crystal & space group & system & method & remark & result & measured \\
\hline
Cd$_{3}$ZnS$_{2}$Te$_{2}$ & R3m, No. 160 & - & HISS+SOC & - & volume 28.1 Å3/atom & - \\
C$_{10}$H$_{6}$Se$_{2}$ & P-1, No. 2 & +2% biaxial strain in (001), no Poisson relaxation & optPBE-vdW & - & calculated bandgap energy 2.38 eV & - \\
TaSi$_{3}$C$_{4}$ & R3m, No. 160 & - & DFT (PBEsol) & - & formation energy -0.06 eV per atom & - \\
TiCoCu & I4mm & +0.8% biaxial strain in the (001) plane & PBEsol+DMFT & - & calculated bandgap energy 0.00 eV & - \\
C$_{6}$H$_{8}$N$_{2}$O$_{2}$Se & P2$_{1}$/c, No. 14 & - & rVV10 & - & modulus of rigidity (Hill average) 5.91 GPa; Hill-averaged Young's modulus 15.93 GPa; Voigt-Reuss-Hill Poisson ratio ν$_{VRH}$ 0.347 & - \\
La$_{2}$Ti$_{2}$HfZrPt$_{4}$ & C222, No. 21 & - & OFR2 & - & N(E) within ~0.2 eV of E$_{F}$ 0.788 states/eV per atom & - \\
BaAuSn$_{3}$ & I4mm, No. 107 & biaxial ε$_{∥}$ = -2%, (001) plane & r2SCAN meta-GGA & - & volume 28.0 Å3/atom & unstrained BaAuSn3 (I4mm): volume 27.75 Å³/atom (293 K, diffraction) \\
N & C2221 & at 0.5 GPa & rev-vdW-DF2 & - & median energy of optical transitions 10.86 eV & - \\
Ba6Au3Sb2As & C2/m & C2/m order & PET-OMat-S (machine-learned potential) & - & volume 35.0 Å3/atom & - \\
Au2PSe & R-3m & - & r2SCAN meta-GGA & - & volume 18.7 Å3/atom & - \\
SiSe$_{2}$ & C2/m, No. 12 & - & DFT (PBEsol) & - & calculated bandgap energy 0.00 eV & SiSe2 (phase not stated): band gap 2.4 eV \\
MoFe$_{4}$Au & F-43m, No. 216 & biaxial ε$_{∥}$ = -2%, (001) plane & TM & doubtful & N(E) within ~0.2 eV of E$_{F}$ 0.728 states/eV per atom; spin polarization P close to the Fermi level -1.11 %; largest local spin magnetic moment μ$_{spin}$ 1.801 μB & - \\